Simulation summary

| compound | space group | system | theory | remark | calculated energy band gap [eV] | experiment |
|---|---|---|---|---|---|---|
| Na4FeO3 | Cc | spins ferromagnetic | HSE06 | - | 1.9 | - |
| BaCaW2O8 | I-4 | - | HSE06@PBE | - | 6.0 | - |
| Co4NiSi10 | Immm | -0.8% biaxial strain in the (001) plane | PBEsol | - | 0.0 | - |
| ordered SnS0.25Se0.75 | Imma | using the Pb4SSe3 cell parameters | LDA | - | 0.0 | unstrained SnS0.25Se0.75 (alloy, Pnma): band gap = 0.94 eV (300 K) |
| CuPt-ordered GaAlAs2 | R3m | -0.75% uniaxial strain along [0001] | HSE03 | - | 1.6 | - |
| W3GeSi5 | Cm | +4.5% [001]/[010] shear strain | rSCAN | - | 0.0 | - |
| lead iodide | - | 2D sheet | HSEsol | - | 3.2 | - |
| Zr3Al | Pm-3n | - | PBEsol | - | 0.0 | Zr3Al (Pm-3m): band gap = 0 eV (a metal, no gap) |
| NaSrTa2O6 | Cmmm | +2% biaxial strain in the (001) plane | LAK | - | 0.0 | - |
| Pb3ZrSn2O9 | Pmm2 | -0.5% isotropic strain within the (001) plane | HSE06@PBE | - | 3.1 | - |
| Fe2CO | R-3m | - | PBE | - | 0.0 | - |
| CaZnO2 | P3m1 | under 0.5 GPa | HSE06@PBE | - | 3.1 | - |
| sodium chloride | - | under 1 GPa | GW (G₀W₀@PBE) | - | 8.3 | NaCl (Fm-3m) at ambient pressure: band gap = 9.1 eV |
| Hf2ZrGeSi2N8 | C2 | -1% uniaxial strain along [010] | HSE06@PBE | - | 3.0 | - |
| MgZn2Te3 | Imm2 | +3% equibiaxial strain in (001), other strain components zero | HSE06+D3(BJ)-ATM | - | 2.2 | - |
| MgCdSn2O6 | R3 | - | HSE06@PBE | - | 3.1 | - |
| PbFe2HfO6 | R32 | - | WC | not the ground state | 0.0 | - |
| ordered Sn0.5Ge0.5O2 | Cmmm | - | GW (G₀W₀@LDA) | - | 2.3 | - |
| Ta3VO10 | Amm2 | +1.6% isotropic strain within the (001) plane | r2SCAN | - | 2.3 | - |
| CaC2-type strontium carbide | - | - | PBE | - | 1.7 | - |
| Nb2TiVO8 | Cm | uniaxial ε_[001] = +1.5%, ε⊥ = 0 | LDA | - | 0.0 | - |
| GeSi5 | I-4m2 | -1.5% biaxial strain in the (110) plane | r2SCANh | - | 1.0 | - |
| MgSnSeTe | Ima2 | - | revTPSS | - | 0.4 | - |
| magnesium cobaltite | Pmmn | - | r2SCAN | - | 1.5 | - |
| PbS | Fm-3m | on the lattice of PbSe | GW (G₀W₀@PBE) | - | 1.0 | unstrained PbS (galena, Fm-3m): band gap = 0.4 eV |
| BST50 | P4/mmm | - | PBE0 | - | 3.8 | Ba0.5Sr0.5TiO3 (alloy, Pm-3m): optical gap = 3.96 eV (film) |
| CuAu-type copper indium diselenide | - | - | PBE0 | doubtful: differences from other cells or methods may come from unequal k-meshes, smearings or other settings | 1.3 | CuInSe2 (chalcopyrite, I-42d): band gap = 1.0 eV (direct) |
| ordered In0.5Ga0.5Se | P-6m2 | +0.8% isotropic strain within the (0001) plane | HSE06@PBE | - | 1.1 | - |
| wurtzite AlN | P63mc | - | GW (G₀W₀@LDA) | - | 5.6 | band gap = 6.2 eV (adamantine, 300 K) |
| CdSc2Te4 | I-4 | - | r2SCAN | - | 1.7 | - |
| W2Re2S7Se | P3m1 | - | PBE+rVV10L | - | 0.0 | - |
| HfZrTiN3 | P-6m2 | +1% biaxial strain in the (0001) plane, other dimensions held | LDA | - | 0.0 | - |